Computed values

compound & space group & case & functional & volume [Å³ per atom] & experimental value \\
\hline
W2S3Se & P3m1 & +1.2% biaxial strain in the (0001) plane & PBE+D3(BJ) & 18.4 & - \\
orthorhombic TbMoFe₁₁ & #44 & - & GGA-PBE & 13.0 & - \\
B2 MnAu & #221 & under biaxial strain of +1.5% in the (111) plane & GGA-PBE & 16.8 & - \\
cubic SrCd₃F₈ & #221 & at a pressure of 2 GPa & PW91 & 14.1 & - \\
tetragonal NbS₂ & #136 & - & LDA & 19.5 & - \\
rhombohedral HfNb₃WC₅ & #160 & under biaxial strain of -1% in the (0001) plane & MACE-MPA-0 (machine-learned potential) & 11.3 & - \\
tetragonal ordered Ag₃OCl₀.₅Br₀.₅ & #123 & - & SevenNet-0 (machine-learned potential) & 18.1 & - \\
trigonal SnTiSe₄ & #164 & - & PBE+D3(BJ) & 23.2 & - \\
monoclinic CaMn₂O₄ & #15 & - & GGA-PBE & 12.2 & CaMn2O4 (Pbcm): volume = 10.89 Å³/atom (293 K, diffraction) \\
orthorhombic Pt₃Cu & #47 & at a pressure of 5 GPa & MEAM (force field) & 14.1 & - \\
CdZn3S2Se2 & P3m1 & +2.4% uniaxial strain along [1-100] & SevenNet-0+D3(BJ) (machine-learned potential) & 22.6 & - \\
TiMo6Al & Pm-3 & +3% uniaxial strain along [111] & RPBE & 16.1 & - \\